Computed values

Pb2YSbO6 [C2/m] (+1.5% shear, axes [001] and [010]) was studied in r2SCAN, where its lowest ω_opt(Γ) (< 0 if imaginary) equals -41.82 cm-1.
Within HSE06, ordered In0.25Al0.75As0.25Sb0.75 [Cm] (at a pressure of 3 GPa) is found to have a theoretical band-gap energy of 1.10 eV.
CuTi2ZrO [I4/mcm] was studied in PBEsol, where its bulk modulus equals 168 GPa.
Within PBEsol, Mg2Y3Li [P4/mmm] (remark: without LO-TO splitting) is found to have a highest optical phonon frequency at Γ of 310 cm-1.
Na2CsSbSe4 [I-42m] was studied in r2SCAN, where its atomic volume equals 33.9 Å³ per atom.
InGeTe2 [R-3m] was studied in PET-OMAD-S (machine-learned potential) (remark: without LO-TO splitting), where its highest optical phonon frequency at Γ equals 150 cm-1.
Within PET-OMAD-S (machine-learned potential), SnGa2Al2Sb2Te [C2] is found to have a polycrystalline transverse sound velocity of 2.254 km s⁻¹ and a Debye temperature derived from elastic moduli of 242.4 K.
Within DD-r2SCANH, W2InLuO8 [P-3m1] (fixed ScInW2O8 cell) (remark: doubtful: the result may owe much to the strain of another method's geometry) is found to have a theoretical smallest valence-to-conduction band gap at the same k-point of 6.115 eV.
Within HSE06, half-Heusler LiZnAs [F-43m] (at 1.5 GPa) is found to have a theoretical smallest valence-to-conduction band gap at the same k-point of 1.751 eV. When LiZnAs (F-43m) at ambient pressure is measured, the band gap is 1.5 eV (direct).
Within RPA@r2SCAN, WPtSrO6 [P312] is found to have a ΔHf of -1.93 eV per atom.
Within SevenNet-l3i5+D3(BJ) (machine-learned potential), Na2K2GeO4 [C2/m] (remark: without LO-TO splitting) is found to have a highest optical phonon frequency at Γ of 525 cm-1.
Sc3LuC2Cl4 [Pm] was studied in SevenNet-l3i5+D3(BJ) (machine-learned potential), where its atomic volume equals 18.6 Å³ per atom.
ordered Sn0.125Si0.875 [P3m1] was studied in GFN1-xTB (tight binding) (remark: doubtful: the gap is so narrow that the bands may be crossed or inverted), where its theoretical smallest valence-to-conduction band gap at the same k-point equals 0.389 eV.
Ti2VW [Fm-3m] was studied in PET-OMat-S (machine-learned potential), where its lowest ω_opt(Γ) (< 0 if imaginary) equals 58.02 cm-1.
Within r2SCAN, orthorhombic RuB2 (biaxially strained by +1% in the (010) plane) is found to have a resistivity ρ at 300 K of 31.2 μΩ-cm. As measured, unstrained RuB2 (orthorhombic layered, puckered boron honeycomb, Pmmn) has a resistivity of 22.5 μΩ cm (315 K, electrical transport).
Within HSE06, ordered Mg0.5Zn0.5SiSb1.5P0.5 [P1] (-1.6% strain applied along the [001] axis) is found to have an atomic volume of 26.1 Å³ per atom.
Within HSE06+D3(BJ), PtSnS4 [P-3m1] (at a pressure of 0.5 GPa) is found to have a theoretical smallest valence-to-conduction band gap at the same k-point of 2.237 eV.
emplectite (BiCuS2) (-1.6% strain applied along the [001] axis) was studied in sX-LDA, where its theoretical smallest valence-to-conduction band gap at the same k-point equals 1.407 eV. In experiments on unstrained BiCuS2 (Pnma), the band gap is 1.65 eV.
Cd2AgCuBa2S5 [Cm] (biaxially strained by +1.5% in the (001) plane) was studied in PBEsol, where its strain energy Es equals 3.069 meV/atom and its avg. in-plane stress (+ = tension) equals 1.424 GPa.
Within PBEsol, Sc3InO [Pmmm] is found to have a density of states within about 0.2 eV of the Fermi energy of 0.585 states/eV per atom, a VRH shear modulus G of 51.57 GPa, a VRH Young's modulus of 131.2 GPa, a directionally averaged bare plasma frequency of 3.258 eV, a directionally averaged resistivity–mean free path product of 16.93 10⁻¹⁶ Ω m² and an isotropic Poisson ratio (VRH) of 0.272.
InCuAg2 [I4/mmm] was studied in r2SCAN (remark: without LO-TO splitting), where its highest optical phonon frequency at Γ equals 164 cm-1.
Sc3YO8 [Cm] was studied in LDA (remark: doubtful), where its directionally averaged hole effective mass (harmonic mean) equals 2.631 m0.
Within mBEEF, TiV2Ru [F-43m] is found to have a density of states within about 0.2 eV of the Fermi energy of 1.154 states/eV per atom and a mean Fermi speed of 3.795 10⁵ m/s.
Ca2SrBaP2O [I4mm] (under uniaxial strain of +1% in the [001] direction, other dimensions fixed) was studied in PBEsol, where its strain energy Es equals 0.689 meV/atom and its stress along the uniaxial loading direction (positive for tension) equals 0.904 GPa.
Within LDA, LaBr2Cl [Cmcm] is found to have a directionally averaged hole effective mass (harmonic mean) of 0.704 m0 and a Γ-point frequency of the computational cell's topmost phonon branch of 223.4 cm-1.
Within SevenNet-0 (machine-learned potential), AuNiZr2 [P4mm] is found to have a lowest ω_opt(Γ) (< 0 if imaginary) of 82.40 cm-1.
Within PBEsol, Li2HfZnIn2 [I4mm] is found to have a ΔHf of -0.24 eV per atom.
Within r2SCAN, Al2Rh3Fe [P4/mmm] is found to have a ΔHf of -0.86 eV per atom.
Within HSE06, Ga3Cu2La [P6/mmm] (remark: without LO-TO splitting) is found to have a highest optical phonon frequency at Γ of 242 cm-1.
Within r2SCAN, ordered PbSe0.75S1.25 [Cm] is found to have an avg. distance from S to its 3 NNs of 2.697 angstrom and an avg. distance from Se to its 3 NNs of 2.810 angstrom.
Ca4PbTe5 [I4/mmm] (at 1 GPa) was studied in r2SCAN, where its static dielectric constant ε0 equals 23.0.
Within r2SCAN, In2Ga2Al3As7 [R3m] is found to have an atomic volume of 24.4 Å³ per atom.